Simulation summary

ScZr3N5 (P63/mmc) by DFT-r2SCAN => theoretical density 4.99 g/cm^3, energy relative to the most stable decomposition products 256 meV per atom, crystal binding energy relative to isolated atoms 6.64 eV atom⁻¹
manganese diboride (R-3m) by DFT-r2SCAN => volume 8 Å³ per atom; vs observed: MnB2 (P6/mmm): volume = 7.92 Å³/atom (diffraction)
RbAgFeF6 (Cccm), transition: Néel by r²SCAN+U linear response => mean-field Néel temperature T_N from linear-response theory 474 K, Curie-Weiss temperature from linear response -186 K, magnon bandwidth from linear-response theory 534 meV, linear-response magnon speed 28.4 km/s
CmCoAl (Imma) by DFT-r2SCAN => bulk modulus 83 GPa
Cu3Al20Sb21 (P3) by DFT-r2SCAN => net magnetization 0.0 μB/atom
(NH4)3Ta3Cl10 (R-3m) by DFT-r2SCAN => bulk modulus 8 GPa
Sr3SiO5 (P4/ncc) by diffusion Monte Carlo on cohesion (with LDA's fixed nodes) => E_coh (DMC) 5.82 eV atom⁻¹
ZrNF (F-43m) by DFT-HSE06 => calculated E_g^dir 5.15 eV
CoMn2S3 (P-4m2) by r²SCAN+rVV10 => net magnetization 0.0 μB/atom
delafossite copper scandium oxide (R-3m) by DFT-r2SCAN => volume 13 Å³ per atom; vs observed: volume = 12.75 Å³/atom (diffraction)
CuZn2O3 (P2/m) by DFT-r2SCAN => calculated E_g 0.6 eV
GdIn3O6 (Pc) by DFT-r2SCAN => theoretical density 7.60 g/cm^3, energy relative to the most stable decomposition products 34 meV per atom, crystal binding energy relative to isolated atoms 5.11 eV atom⁻¹
LaScC2 (Pnma) by r²SCAN+rVV10 => volume 15 Å³ per atom
FeBeSi(111) surface (Fdd2), without spin polarization by DFT-r2SCAN (remark: may be polar) => surface energy 2.8 J/m²
TiV2O6 (Fdd2) by a test of r²SCAN+U's magnetic order (no splitting calculated) (remark: not an altermagnet) => average altermagnetic splitting ⟨ΔE⟩ from HSE06 0.000 eV
In4C (P21/m) by DFT-r2SCAN => ΔH_f 0.0 eV atom⁻¹
scheelite holmium orthovanadate by DFT-PBEsol => bulk modulus 161 GPa; vs observed: bulk modulus = 160 GPa (powder, high-pressure XRD in argon)
Ac4NiMn3O12 (P4/mnc) by r²SCAN+U fit to orders, Monte Carlo => Curie point from a fit to magnetic orderings 709 K
WMn2B4 (Immm) by DFT-r2SCAN => theoretical density 9.37 g/cm^3, crystal binding energy relative to isolated atoms 5.99 eV atom⁻¹, DOS(E_F) 0.30 per eV per atom
Mo4C3 (Pmn21), without spin polarization by DFT-r2SCAN => volume 11 Å³ per atom
Pt4Ge5 (Pnma) by DFT-r2SCAN => calculated E_g 0.0 eV
LiSiON (Pca21) by diffusion Monte Carlo on cohesion (with LDA's fixed nodes) => E_coh (DMC) 5.57 eV atom⁻¹
copper pyrophosphate (P-1) by HSE06+D3 => B (HSE06) 69 GPa, G_HSE06 35 GPa, elastic modulus E at the HSE06 level 90 GPa
Cs2MnI2Cl4 (I4/mmm) by DFT-HSE06 => largest atomic magnetic moment 3.59 μ_B, magnetization 0.11 T, ferromagnetic stabilization energy relative to the lowest competing magnetic order 2 meV per magnetic atom